First-principles data

Formula, Symmetry, Case, Method, Remark, Result, experiment
Cd₂PbSSe₂, Cm, -, PET-OMat-S+D3(BJ) (machine-learned potential), without LO-TO splitting, highest phonon wavenumber at q = 0 (without LO–TO splitting) 272 cm^-1, -
Au₃FeTi₄, P4/mmm, -, v2-sregTM, -, density of states within about 0.2 eV of the Fermi energy 1.113 states/eV per atom, -
Mg₃Se₅TeZn₃, P3m1, -, DFT-PBEsol, -, lowest photon energy hν with α ≥ 10 μm⁻¹ 2.979 eV; optical reflectivity at a wavelength of 589 nm 23.57 %; refractive index n (λ = 589 nm) 2.873; Im(ñ) at 589 nm 0.191; refractive index n (λ = 193 nm) 2.049; Im(ñ) at 193 nm 2.143, -
Cs2MgGe, Cmcm, on the lattice of Cs2MgPb, MACE-MPA-0 (machine-learned potential), -, "VRH shear modulus G 3.97 GPa; isotropic Young's modulus in the Voigt–Reuss–Hill (VRH) scheme 9.36 GPa; Poisson's ratio (Hill) 0.178; speed of sound (longitudinal, polycrystalline) 1.825 km/s; transverse sound velocity v_t of the polycrystalline aggregate 1.142 km/s; elastic-constant Debye temperature T_D 102.0 K", -
BaLaMn₂S₅, P4/mmm, +1.5% biaxial strain in the (001) plane, MACE-MPA-0 (machine-learned potential), -, atomic volume 24 Å³ per atom, -
PtPdSi4, R-3m, -, SCAN+rVV10, -, calculated E_gap 0.0 eV, -
ordered Sr₀.₂₅Ca₀.₇₅Po, Pm-3m, +1.5% biaxial strain in the (110) plane, DFT-HSE06, -, lowest photon energy hν with α ≥ 10 μm⁻¹ 3.188 eV; optical reflectivity at a wavelength of 589 nm 22.61 %; refractive index n (λ = 589 nm) 2.813; Im(ñ) at 589 nm 0.006; refractive index n (λ = 193 nm) 1.889; Im(ñ) at 193 nm 2.246, -
SSe₅SiSn₂, P3m1, -, rVV10, -, lowest zone-center optical phonon frequency (negative if imaginary) 19.17 cm^-1, -
Be₄Bi₃Cs, P4/mmm, -, DFT (LDA), -, formation energy 0.2 eV atom⁻¹, -
RhTa, Pnma, -, SCAN, doubtful: it includes the strain energy of another functional's geometry, formation energy -0.5 eV atom⁻¹, -
Co₂NiPtSi₂, P-4m2, -, OFR2, -, atomic volume 13 Å³ per atom, -
La₄SbScSe₂, P2/m, -, DFT-PBEsol, -, formation energy -1.1 eV atom⁻¹, -
H₆PdRb₂, Fm-3m, -1% biaxial strain in the (001) plane, vdW-DF-C09, doubtful, reciprocal of the direction-averaged inverse hole effective mass 3.863 m0, -
In2Ga2PSb3, P-4m2, -, PET-OMat-S (machine-learned potential), -, B_0 45 GPa, -
paramelaconite (Cu₄O₃), -, +1.5% uniaxial strain along [100], DFT-PBEsol, -, total magnetic moment per atom 0.1 μB/atom, -
CCl4, I-42m, -, rVV10, -, lowest photon energy hν with α ≥ 10 μm⁻¹ 5.262 eV; optical reflectivity at a wavelength of 589 nm 9.721 %; refractive index n (λ = 589 nm) 1.906; Im(ñ) at 589 nm 0.000; refractive index n (λ = 193 nm) 2.474; Im(ñ) at 193 nm 0.773, -
Au2AlBSe4, I-4, -, vdW-DF2, -, formation energy -0.2 eV atom⁻¹, -
Ca₄Ga₃Rh, Pmm2, -, r2SCAN-L, doubtful: it includes the strain energy of another functional's geometry, formation energy -0.5 eV atom⁻¹, -
ordered Mg₀.₇₅Zn₀.₂₅O, Pmmm, -, DFT (LDA), -, calculated E_g^dir 3.727 eV, -
Nb₂Ru₃Ti₂W, P4/mmm, -, DFT-r2SCAN, -, calculated E_gap 0.0 eV, -
Cl₂CrF₄La, I4/mmm, +2% biaxial strain in the (001) plane, r2SCAN+rVV10, -, total magnetic moment per atom 0.4 μB/atom, -
Fe₅GaIn₂, P4/mmm, -, DFT-PBEsol, -, total magnetic moment per atom 1.3 μB/atom, -
AgHfZr₂, P4/mmm, -, PET-MAD-S 1.6 (machine-learned potential), -, lowest zone-center optical phonon frequency (negative if imaginary) 86.72 cm^-1, -
carbon ditelluride (CTe₂), Pbcn, at 0.5 GPa, HSE06+D3, -, calculated E_g^dir 1.353 eV, -
Hg₄Mg₃Se₇, R3m, R3m order with 43% unlike pairs, DFT-PBEsol, -, atomic volume 28 Å³ per atom, -
kotulskite (PdTe), P63/mmc, -, AM05, -, density of states within about 0.2 eV of the Fermi energy 0.525 states/eV per atom; average Fermi velocity 5.732 10⁵ m/s, -
Cu₄Sc₃, I4/mmm, -, BLYP, doubtful: it includes the strain energy of another functional's geometry, formation energy -0.2 eV atom⁻¹, -
Bi₃In₄SbSn₄, P-43m, at 0.5 GPa, DFT-PBEsol, -, calculated E_gap 0.0 eV, -
MgTe, P42/mnm, +1% uniaxial strain along [100], DFT-HSE06, "doubtful: the k-points may have missed a band edge, or a crossing of bands", calculated E_gap 3.3 eV, unstrained MgTe (F-43m): band gap = 3.6 eV
C₄H₁₀N₂O₄, P2₁2₁2₁, -1.5% biaxial strain in the (001) plane, HSE06+D3, -, calculated E_gap 6.6 eV, "unstrained C4H10N2O4 (P212121): optical gap = 5.1 eV (single crystal, UV-vis absorbance and diffuse reflectance edge)"
CaAu2GeS2Se2, C2, -, r2SCAN+D3(BJ), -, effective mass of electrons 0.31 m0, -
monochlorosilane (SiH₃Cl), Cmc2₁, -, rev-vdW-DF2, -, calculated E_gap 5.5 eV, -